Calculated properties

Task: estimate the PBEsol result for rhombohedral Zr2Hf3C5 in R-3m ([0001]–[1-100] shear strain: +5.4%).
Answer: density of states within about 0.2 eV of the Fermi level 0.141 states/eV per atom, energy relative to the unstrained cell 22.56 meV/atom and shear stress 10.97 GPa

Q: What does PBE give for B27 FeB (ε_biax = +2% in the (001) plane)?
A: The longest distance from B to its first shell of neighbours is 1.808 Å and the strain normal to the (001) plane is -1.425 %.

Q: What does PBEsol+D3 give for a sheet of InBiSe3 (biaxial in-plane strain ε = +1.5%) (remark: doubtful)?
A: The ionization energy is 5.80 eV.

Task: estimate the PBE result for a sheet of SnMgS2 (uniaxial strain of +2% parallel to the shortest primitive vector).
Answer: mean electron mass 0.29 m_e

Q: What does PBE0@PBE give for NaMgAs in P4/nmm (-1.2% biaxial strain in the (001) plane)?
A: The computed smallest direct gap is 2.332 eV.

Q: What does PBE give for rhombohedral TaAgP2 in R-3m (under 2.5 GPa pressure)?
A: The density of states within about 0.2 eV of the Fermi level is 0.346 states/eV per atom and the mean Fermi velocity is 3.862 10⁵ m/s.

Q: What does PBE+D2 give for hexagonal GeSiC2 in P-6m2 (under 8 GPa pressure)?
A: The computed band gap is 0.80 eV.

Task: estimate the PBE result for 2H-Ag (+0.5% [0001] uniaxial strain).
Answer: volume 17.9 Å³/atom
When unstrained Ag (P63/mmc) is measured, the volume is 17.81 Å³/atom (diffraction).